DFT results

GeSb2S2Te2 [R3m, #160], ultrathin sheet, 1 monolayer by DFT (LDA) (remark: doubtful: the gap is so narrow that the bands may be crossed or inverted) → calculated band gap 0.1 eV
titanium(III) nitride (110) surface, 7.4 Å slab by WC → calculated band gap 0.0 eV; vs lab value: bulk TiN (rock-salt (B1), Fm-3m): band gap = 0 eV (a metal, no gap)
NbWMo [Fmm2], (010) surface, 6.7 Å film by DFT-PBE → calculated band gap 0.0 eV
MgCdZn2Te4 [Cm], (010) surface, 4.4 Å film by LAK → calculated band gap 2.7 eV
SnSe2 [I-42d], (110) surface, 22.3 Å film by DFT-r2SCAN → calculated band gap 1.5 eV; vs lab value: bulk SnSe2 (trigonal, P-3m1): band gap = 0.97 eV
Sn3SeS2O3, ultrathin sheet by HSE03 → calculated band gap 2.5 eV
Pt3Cu (110) surface [Pmmm, #47], 4.5 Å slab by DFT-PBE → calculated band gap 0.0 eV
GaAlN2 (11-20) surface [P3m1, #156], 6.3 Å slab by PBE0@PBE → calculated band gap 4.3 eV
NaCdSb [Pnma] by DFT-PBEsol → calculated band gap 0.0 eV
4H-carborundum (10-10) surface, H-passivated thin film, t = 10.7 Å by WC → calculated band gap 2.5 eV; vs lab value: bulk SiC (4H, P63mc): band gap = 3.26 eV (indirect)
Mg2Li3NiIn2 [P-4m2, #115] by DFT-PBEsol → calculated band gap 0.0 eV
Bi2S2ICl [Pmn2_1, #31] by r2SCAN+D3(BJ) → calculated band gap 2.1 eV
K2PbSiTe4 [C2/m], (010) surface, 10.5 Å film by DFT-PBE → calculated band gap 0.0 eV
monoclinic GaAlO3 [C2/m], (001) surface, 11.1 Å film by DFT-PBEsol → calculated band gap 1.9 eV; vs lab value: GaAlO3 (alloy, R-3c): band gap = 6.45 eV (film, XPS energy-loss onset)
NaBaP (10-10) surface [P-62m, #189], 20.4 Å slab by DFT-PBE → calculated band gap 0.6 eV
ZnGaPS [R3m], (11-20) surface, 7.6 Å film by HSE06@PBE → calculated band gap 2.9 eV
rosiaite (lead metaantimonate) by DFT-PBEsol → calculated band gap 1.9 eV; vs lab value: optical gap = 3.54 eV (taking the edge as indirect, at an unstated temperature, by diffuse reflectance, on a powder)
SnSiO4 [I41md] by PBE0@PBE → calculated band gap 5.0 eV
Hg2SeTe (11-20) surface [R3m, #160], 4.6 Å slab by HSE03 → calculated band gap 1.7 eV
Pb3STe2 [P-3m1], (10-10) surface, 7.8 Å film by HSE03 → calculated band gap 0.9 eV
BiSbS3 [C2/m], sheet, 1 layer by HSE06@PBE → calculated band gap 1.9 eV
NaNO2 [Imm2] by DFT-PBEsol → calculated band gap 2.4 eV; vs lab value: optical gap = 3.14 eV (293 K)
Na2ThF6 (10-10) surface [P-62m, #189], 20.7 Å slab by DFT-HSE06 → calculated band gap 8.6 eV
Pb2SSe [C2/m] by HSE06@PBE → calculated band gap 0.5 eV; vs lab value: PbS0.5Se0.5 (alloy, Fm-3m): band gap = 0.33 eV (300 K)
SnPtS4 [P2/m] by PBE+D3(BJ) → calculated band gap 0.7 eV
B1 tantalum(IV) carbide (001) surface, 8.9 Å slab by MS2 → calculated band gap 0.0 eV
Na2HF [P4/mmm, #123] by DFT-PBE → calculated band gap 3.7 eV
CoPtGeSi [P2_1, #4] by DFT-r2SCAN → calculated band gap 0.0 eV
Li2NbBiO6 (11-20) surface [R-3, #148], 5.2 Å slab by DFT-PBEsol → calculated band gap 1.2 eV
Cu3NbSe2S2 [Cmm2, #35] by DFT-HSE06 → calculated band gap 2.4 eV
fcc titanium (001) surface, 12.3 Å slab by WC → calculated band gap 0.0 eV; vs lab value: bulk Ti (hexagonal): band gap = 0 eV (a metal, no gap)
IrCu2Al3 [Cmmm, #65] by DFT-PBEsol → calculated band gap 0.0 eV